| Compound | Symmetry | Case | expt. | Theory | Result |
|---|---|---|---|---|---|
| WPI | P-6m2 | on the lattice of WAsI | - | rev-vdW-DF2 | DOS near EF (about ±0.2 eV) 0.828 states/eV per atom |
| HfReS₂Se₂ | #187 | +2.4% biaxial strain in the (0001) plane, other dimensions held | - | GGA-PBE | DOS near EF (about ±0.2 eV) 0.390 states/eV per atom |
| PtNi₃Ge₄ | #65 | - | - | GGA-PBE | DOS near EF (about ±0.2 eV) 0.490 states/eV per atom |
| NiAs-type CuSn | P63/mmc | - | - | WC | DOS near EF (about ±0.2 eV) 0.310 states/eV per atom; mean carrier speed at the Fermi energy 11.82 10⁵ m/s |
| WS3 | Pm-3m | - | - | GGA-PBEsol | DOS near EF (about ±0.2 eV) 0.623 states/eV per atom |
| NbWS₃Se | #156 | +1% biaxial strain in the (0001) plane | - | optB88-vdW | DOS near EF (about ±0.2 eV) 0.463 states/eV per atom |
| PtPdSi₂ | #31 | -0.8% biaxial strain in the (001) plane | - | GGA-PBEsol | DOS near EF (about ±0.2 eV) 0.230 states/eV per atom |
| La₃Si₂ | #127 | - | - | GGA-PBE | DOS near EF (about ±0.2 eV) 1.133 states/eV per atom |
| VSnSe₂S₂ | #156 | -1.5% uniaxial strain along [1-100] | - | optB88-vdW | DOS near EF (about ±0.2 eV) 0.370 states/eV per atom; spin polarisation in the vicinity of the Fermi level 74.50 %; largest local spin magnetic moment μ_spin 1.174 Bohr magnetons |
| cobalt metal | #225 | - | Young's modulus = 199.7 GPa (β (fcc), 298 K), C11 = 225 GPa (298 K); Co (P63/mmc): shear modulus = 76.3 GPa | GGA-PBE | DOS near EF (about ±0.2 eV) 1.192 states/eV per atom; mean carrier speed at the Fermi energy 3.697 10⁵ m/s; spin polarisation in the vicinity of the Fermi level -74.44 %; arithmetic mean of the Voigt and Reuss shear moduli 100.7 GPa; VRH Young's modulus 260.8 GPa; single-crystal elastic constant C11 290.0 GPa |
| CoPt₂NiSi₂ | #160 | at 12 GPa | - | SCAN | DOS near EF (about ±0.2 eV) 0.550 states/eV per atom |
| NaSn₂As₂ | #166 | +0.5% biaxial strain in the (0001) plane | - | r²SCAN+D3(BJ) | DOS near EF (about ±0.2 eV) 0.299 states/eV per atom |